Simulation summary

A substitutional Pt impurity at the Ni site in half-Heusler ScNiSb (substitution level 1/16) was studied in HSE06 hybrid DFT, where its theoretical widest gap near the Fermi level equals 0.387 eV and its theoretical gap between filled and empty levels equals 0.387 eV. Experiment gives undoped ScNiSb (F-43m) a band gap of 0.38 eV (Arrhenius fit of resistivity).

Within HSE06 hybrid DFT, Al substituting for Si in 3C-SiC in F-43m (1 in 27) is found to have a theoretical widest gap near the Fermi level of 2.076 eV and a theoretical gap between filled and empty levels of 0.000 eV. Experiment gives undoped SiC (3C, F-43m) a band gap of 2.2 eV (bulk).

Within LAK, a substitutional Bi impurity at the S site in MoSSe in P63mc, hexagonal (substitution level 1/8) is found to have a theoretical widest gap near the Fermi level of 0.500 eV and a theoretical gap between filled and empty levels of 0.000 eV. Experiment gives MoSSe (P3m1) an optical gap of 1.78 eV (film, 1 layer, 0 K, photoluminescence of the neutral exciton).

Within HSE06 hybrid DFT, Cu substituting for Zn (site 1 of 2) in MgCdZn2O4 in Pm (25% Cu) is found to have a theoretical widest gap near the Fermi level of 2.205 eV, a theoretical gap between filled and empty levels of 2.205 eV, a net spin moment of the cell of 1 μB and a largest spin moment on one atom of 0.777 μB.